Computed values

DFT (r2SCAN) run on MnRuAs (P-62m) finished: volume = 15 Å³/atom; vs measured: volume = 14.76 Å³/atom (diffraction)